Computed values

Neutral arsenic on the cadmium site (As_{Cd}) in cadmium diarsenide (CdAs2) (I4_122, No. 98) (24-atom supercell, Cd-rich conditions) was studied in PBEsol, where its E_form equals 1.7 eV.
Within r2SCAN, the (11-20) surface of NiAs-type NiTe (P63/mmc) (7.9 Å film) is found to have a DOS within ~0.4 eV of E_F of 0.658 states/eV per atom.
The (001) surface of HfNi4As2 (P42/mnm) (5.6 Å film) was studied in revPBE, where its DOS within ~0.2 eV of E_F equals 0.938 states/eV per atom.
ordered Mg0.5Zn0.5O (Cm, No. 8) was studied in PBEsol, where its lattice constant a equals 11.71 angstrom, its lattice constant b equals 3.270 angstrom, its length of lattice vector c equals 5.612 angstrom, its calculated density equals 4.262 g/cm³, its nearest-neighbor distance averaged over all atoms equals 1.968 angstrom and its β angle of the conventional unit cell equals 118.1 deg.
the Al6NiRu(11-20) surface (P-6m2, No. 187) (slab thickness = 10.4 Å) was studied in LDA, where its computed electronic band gap equals 0.0 eV.
A film with its surfaces parallel to the (10-10) planes of nickel (Ni) (slab thickness of about 9 Å) was studied in PBE, where its work function Φ equals 4.9 eV.
Within r²SCAN+D3(BJ), Hf2LaKO6 (I-42m, No. 121) is found to have a computed E_g^dir of 4.678 eV.
Within HSE03, the AlAgSSe(010) surface (Cc, No. 9) (slab thickness = 8.3 Å) is found to have a computed E_g^dir of 2.670 eV.
Within PBE, a 2D sheet of Ga6Te2SeS3 is found to have a ΔH_f of -0.5 eV per atom.
zincblende gallium(III) arsenide was studied in r2SCAN, where its computed largest gap near E_F equals 0.522 eV and its computed occupied-unoccupied gap equals 0.522 eV. Experimentally, it has a band gap of 1.42 eV (298 K, direct).
Within SevenNet-l3i5+D3(BJ) (machine-learned potential), the BeLiP(100) surface (P4/nmm, No. 129) (slab thickness = 3.6 Å) is found to have a γ_surf of 1.0 J m⁻².
Within HSE06@PBE, Cd2ZnSTe2 (P3m1) is found to have a computed largest gap near E_F of 1.000 eV and a computed occupied-unoccupied gap of 1.000 eV.
A neutral Ni vacancy (site 2 of 3) in PtNi3Si4 (Pm) (32-atom cell, from the pure elements) was studied in PBE, where its E_form equals 1.8 eV.
A film with its surfaces parallel to the (111) planes of cobalt (Co) (slab thickness of about 8 Å) was studied in PBEsol, where its computed electronic band gap equals 0.0 eV.
the InSc2Y2N5(100) surface (C2/m, No. 12) (slab thickness = 19.1 Å) was studied in PBEsol, where its nearest-neighbor distance averaged over all atoms equals 2.190 angstrom, its distance between the top and bottom atomic planes of the slab equals 17.72 angstrom and its minimum distance between any two atoms equals 2.007 angstrom.
Within PBE, the (010) facet of barium selenite (BaSeO3) (P2_1/m, No. 11) (slab thickness = 8.5 Å) (remark: doubtful: it includes the strain energy of another functional's geometry) is found to have a γ_surf of 0.5 J m⁻².
Within HSE06@PBE, the (010) surface of PbSO3 (P21/m) (8.0 Å film) is found to have a computed E_g^dir of 3.703 eV.
Within PBEsol, the rutile vanadium dioxide(001) surface (P4_2/mnm, No. 136) (slab thickness = 5.6 Å) is found to have a work function Φ of 4.8 eV. As measured, VO2 (P21/c) has a work function of 4.81 eV.
A copper-on-lithium substitution (Cu_{Li}) in MnLiAs (P4/nmm, No. 129) (1 of 8 replaced) was studied in r2SCAN, where its DOS within ~0.4 eV of E_F equals 0.045 states/eV per atom, its total magnetization of the cell equals 0.000 μB and its largest on-site spin moment equals 3.803 μB.
Within EAM (force field), W (Im-3m) is found to have a polycrystalline P-wave velocity of 5.193 km s⁻¹, a S-wave velocity of the polycrystalline material of 2.869 km s⁻¹ and a Debye temperature from elastic wave velocities of 378.9 K. Experimentally, it has a longitudinal speed of sound of 5.22 km/s (polycrystal, 295 K), a transverse speed of sound of 2.89 km/s (ultrasonic) and a Debye temperature of 310 K (approximate value).
the ordered CdS0.5Se0.5(11-20) surface (P3m1, No. 156) (slab thickness = 8.6 Å) was studied in HSE06+D3(BJ), where its computed E_g^dir equals 2.616 eV.
Within r2SCAN, substitutional nitrogen (N_{Si}) in silicon-I (1 of 54 replaced) (remark: doubtful) is found to have a total magnetization of the cell of 0.249 μB and a largest on-site spin moment of 0.017 μB.
Within PBEsol, GaInS3 (R32, No. 155) is found to have a lattice constant a of 6.367 angstrom and a length of lattice vector c of 17.06 angstrom.
Within r2SCAN, the neutral nitrogen vacancy (V_{N}) (next to 3 Ge and 1 Mg) in magnesium germanium nitride (MgGeN2) (R3m, No. 160) (cell size N_atoms = 28) is found to have a mean radial shift ⟨Δr⟩ of the defect's first neighbours (negative if inward) of -0.002 angstrom and a displacement d_max of the most displaced host atom of 0.054 angstrom.